DFT results

TaP [I41md], -1.6% biaxial strain in the (001) plane by LDA (remark: without LO-TO splitting) -> highest Γ-point phonon frequency 418 1/cm [lab value: unstrained TaP (I41md): highest zone-centre phonon = 411 cm⁻¹ (single crystal, Raman at room temperature)]
AuAl [P-6m2] by PBEsol (remark: without LO-TO splitting) -> highest Γ-point phonon frequency 242 1/cm
Sr3VAsO8 [R3m] by HSE06 -> calculated band gap 5.72 eV
Hf3C2N [P-3m1], +3.6% shear strain between [0001] and [1-100] by HSE06 -> calculated band gap 0.00 eV
Hg2Mn3S2Te3 [R3m], on the lattice of Hg2Zn3S2Te3 by LDA -> electronic DOS in a window of about ±0.2 eV centered on the Fermi energy 0.254 states/eV per atom, near-E_F spin polarization -50.20 %, largest local magnetic moment (spin contribution) 4.775 μ_B
Li2CdSnBr6 [R3], -0.75% biaxial strain in the (10-10) plane by M06-SX -> calculated minimum direct energy gap 3.800 eV
YInGe2O7 [C2], -1% biaxial strain in the (001) plane by r2SCAN -> calculated minimum direct energy gap 3.723 eV
Au4Si [I-42m] by r2SCAN -> lowest ω_opt(Γ) (< 0 if imaginary) 30.79 1/cm
TaMoN [P4/nmm] by PBEsol -> mean atomic volume 12.2 Å³ per atom [lab value: volume = 12.34 Å³/atom (diffraction)]
ordered ZnS0.25Se0.75 [P-43m] by HSE06 -> calculated band gap 2.60 eV
GaSb [Fm-3m] by HSE06 -> electronic DOS in a window of about ±0.2 eV centered on the Fermi energy 0.498 states/eV per atom, average electron speed at the Fermi level 12.43 10⁵ m/s
SnHfSi2O7 [C2] by MS-PBEl -> E_f -2.61 eV per atom
Mg2Zn3CdSe2Te4 [C2] by HSE06 -> calculated band gap 2.08 eV
ScHfPtPd [F-43m] by SevenNet-l3i5 (machine-learned potential) -> lowest ω_opt(Γ) (< 0 if imaginary) -73.54 1/cm
AgCu3Al4 [Cmmm] by PBEsol -> mean atomic volume 13.8 Å³ per atom
Mo2SiP [P4mm] by r²SCAN-L -> electronic DOS in a window of about ±0.2 eV centered on the Fermi energy 0.373 states/eV per atom, average electron speed at the Fermi level 4.930 10⁵ m/s
CaCuSn [P4/nmm] by HISS (remark: without LO-TO splitting) -> highest Γ-point phonon frequency 194 1/cm
ordered Na0.5Li0.5Cl0.5I0.5 [Cc] by PBEsol -> maximum phonon frequency at Γ (simulation cell) 373.2 1/cm, ΔE_mix vs. I-42d Li2ClI and I-42d Na2ClI -4.597 meV per atom
TaIrSn [F-43m] by PBEsol -> lowest ω_opt(Γ) (< 0 if imaginary) 160.9 1/cm, average ε_∞ 18.53, static refractive index n(0) averaged over directions 4.304, signed birefringence (n_ε − n_ω) 0.000
MgHg2Zn3S6 [Cm] by SevenNet-0 (machine-learned potential) -> mean atomic volume 22.9 Å³ per atom
PbSiGe2 [C2/m], +2% uniaxial strain along [010] by PET-OMat-S (machine-learned potential) (remark: without LO-TO splitting) -> highest Γ-point phonon frequency 347 1/cm
Ca3Ag2Ga [P4/mmm] by HSE06 -> calculated band gap 0.00 eV
LuMo5 [P4/mmm], -1% uniaxial strain along [100] by r2SCAN (remark: without LO-TO splitting) -> highest Γ-point phonon frequency 265 1/cm
Li2HfCl6 [R-3] by HSE06+D3 (remark: without LO-TO splitting) -> highest Γ-point phonon frequency 334 1/cm